First-principles data

With HSE06+D3(BJ), we obtain for S3SeSnV (P3m1) a magnetization M of 0.20 μ_B/atom.
With DFT-PBEsol, we obtain for Al2BP2As (I-4m2) a bulk modulus B of 97 GPa.
Calculations on Co2S (Cmcm) with r2SCAN+D3(BJ) yield an a of 3.361 angstrom, a lattice constant b of 13.71 angstrom, a cell length c of 3.520 angstrom, a density of 6.138 g/cm3, an average nearest-neighbour interatomic distance of 2.148 angstrom and a minimum first-shell coordination distance d_min of S of 2.141 angstrom.
Calculations on SbNi2GaO6 (R3) with hybrid DFT (HSE06) yield an E_f of -1.58 eV/atom.
With r2SCAN+D4, we obtain for CS2 (P42/mnm) (external pressure of 1.5 GPa) (remark: doubtful: it includes the strain energy of another functional's geometry) an enthalpy relative to the Pnma phase of 18.32 meV atom⁻¹.
Calculations on GaIn4As2Sb3 (I-4m2) with B1WC yield a calculated E_gap of 0.00 eV.
Calculations on O1-NiO2 (P-3m1) (started as C2/m) with rev-vdW-DF2 yield a calculated minimum vertical band gap of 0.962 eV.
With WC, we obtain for Ti3Sb (Cmcm) a calculated E_gap of 0.00 eV. When Ti3Sb (Pm-3n) is measured, the band gap is 0 eV (a metal, no gap).
With PET-OMat-S (machine-learned potential), we obtain for CaGeLi2Se4 (I-42m) a frequency of the lowest Γ-point optical mode (negative values denote imaginary frequencies) of 76.17 cm⁻¹.
Calculations on Li3SeH (Pm-3m) (+1% biaxial strain in the (111) plane, other dimensions held) with hybrid DFT (HSE06) yield an average nearest-neighbour interatomic distance of 2.134 angstrom, a minimum first-shell coordination distance d_min of H of 1.972 angstrom and a first-shell H bond distance (max.) of 1.972 angstrom.
Calculations on CdFeTl5 (Ama2) with SevenNet-l3i5 (machine-learned potential) (remark: doubtful: it relaxed to a cell whose proportions differ from the given one's by over 8%; without LO-TO splitting) yield a highest-frequency Γ mode without LO–TO splitting of 161 cm⁻¹.
With DFT-PBEsol, we obtain for Mn2Rh3Bi (P-3m1) a calculated E_gap of 0.00 eV.
With optPBE-vdW, we obtain for Mg2Se4Si (Fd-3m) a longitudinal wave velocity of the polycrystalline aggregate of 4.915 km s⁻¹, an aggregate shear-wave velocity VS of 2.695 km s⁻¹ and a ΘD (elastic) of 315.0 K.
Calculations on Co6BGa2 (P-62m) (spins ferromagnetic) with MS-B86bl yield a magnetization M of 0.90 μ_B/atom.
Calculations on Hf3B2N (P-3m1) (on the lattice of Hf3C2N) with PBEsol+D3(BJ)-ATM yield a near-Fermi-level density of states (DOS, window half-width ≈ 0.2 eV) of 0.218 states/eV per atom.
With DFT-PBEsol, we obtain for AuCd4 (I4/mmm) (remark: without LO-TO splitting) a highest-frequency Γ mode without LO–TO splitting of 124 cm⁻¹.
Calculations on GaHSiSr (P3m1) (+1.2% biaxial strain parallel to (10-10)) with MS2 yield a volume of 19.2 Å³ per atom. As measured, unstrained GaHSiSr (P3m1) has a volume of 19.00 Å³/atom (diffraction).
With DFT-PBEsol, we obtain for NbW8 (I4/mmm) (-3% biaxial strain in the (001) plane) a calculated E_gap of 0.00 eV.
With HSE06+D3(BJ), we obtain for C4H5NO4Te (P-1) (remark: doubtful: it relaxed to a cell whose proportions differ from the given one's by over 8%) an E_f of -0.33 eV/atom.
With DFT (r2SCAN), we obtain for O6RbSbV2 (I-42m) (external pressure of 9 GPa) a relative volume variation of -4.189 %.
With HSE06+D3, we obtain for COS (R3m) a frequency of the lowest Γ-point optical mode (negative values denote imaginary frequencies) of 85.65 cm⁻¹.
Calculations on BeMnS2 (I-42d) (external pressure of 4.5 GPa) with WC yield a magnetization M of 0.00 μ_B/atom.
Calculations on As2Co5Sn (Immm) with r2SCAN+rVV10 yield a near-Fermi-level density of states (DOS, window half-width ≈ 0.2 eV) of 0.575 states/eV per atom, a spin polarization ratio near the Fermi energy of -8.37 % and a max. atomic spin moment ms of 1.399 μB.
With DFT (LDA), we obtain for Cd6InSb (I4/mmm) a volume of 22.0 Å³ per atom.